{"formula": "Ag3ClBr2", "sg": "P-3m1", "case": "Hg substituting for Ag (next to 3 Br and 3 Cl), 1 in 12", "xc": "DFT (r2SCAN)", "remark": "doubtful", "total magnetic moment per cell [μB]": 0.111, "largest on-site spin moment [μB]": 0.037}
{"formula": "zinc-blende ZnSe", "sg": "F-43m", "case": "(110) surface, 6.0 Å film", "xc": "DFT (PBE)", "calculated E_g^dir [eV]": 1.915, "observed": "bulk ZnSe (F-43m): band gap = 2.7 eV (bulk)"}
{"formula": "carbon", "case": "substitutional Si in a sheet, sublattice concentration 1/32", "xc": "DFT (PBEsol)", "remark": "doubtful", "ionization energy [eV]": 4.5}
{"formula": "InCu₇O₄", "sg": "C2/m", "case": "neutral Cu vacancy (site 4 of 4), 24 atoms/cell", "xc": "DFT (r2SCAN)", "calculated largest energy gap near the Fermi level [eV]": 0.505, "calculated E_LUMO − E_HOMO [eV]": 0.000}
{"formula": "half-Heusler ScNiSb", "sg": "F-43m", "xc": "DFT-LDA", "calculated largest energy gap near the Fermi level [eV]": 0.269, "calculated E_LUMO − E_HOMO [eV]": 0.269, "observed": "band gap = 0.38 eV (Arrhenius fit of resistivity)"}
{"formula": "cubic Laves phase cerium dialuminide", "case": "neutral Al vacancy, 24 atoms/cell", "xc": "DFT (PBEsol)", "density of states N(E) averaged over approximately E_F ± 0.4 eV [states/eV per atom]": 1.919, "spin polarisation of the electronic states near the Fermi level [%]": 44.59, "total magnetic moment per cell [μB]": 6.549, "largest on-site spin moment [μB]": 0.682}
{"formula": "Sr₆MgCdIr₂O₁₂", "sg": "R32", "xc": "DFT (PBE)", "total magnetic moment per atom [μB per atom]": 0.1}
{"formula": "BN", "sg": "Cmc21", "case": "under +1% of biaxial strain in the (11-20) plane", "xc": "DFT (PBEsol)", "length of lattice vector a [Å]": 2.537, "b-axis length [Å]": 4.448, "c lattice constant [Å]": 4.247}
{"formula": "Na₂K₂HCl₃", "sg": "I4/mmm", "xc": "DFT (PBEsol)", "elastic-constant Debye temperature T_D [K]": 282.3}
{"formula": "SnSi3Ge2N8", "sg": "Pm", "xc": "MACE-MPA-0+D3(BJ) (machine-learned potential)", "bulk elastic modulus [GPa]": 159}
{"formula": "MoCrAl", "sg": "I4mm", "case": "Si-on-Al substitution, Si doping level: 11.1%", "xc": "DFT (PBEsol)", "density of states N(E) averaged over approximately E_F ± 0.4 eV [states/eV per atom]": 0.760}
{"formula": "paraelectric cesium dihydrogen phosphate", "xc": "MACE-MPA-0+D3(BJ) (machine-learned potential)", "volume per atom [A^3/atom]": 15, "observed": "volume = 14.67 Å³/atom (diffraction)"}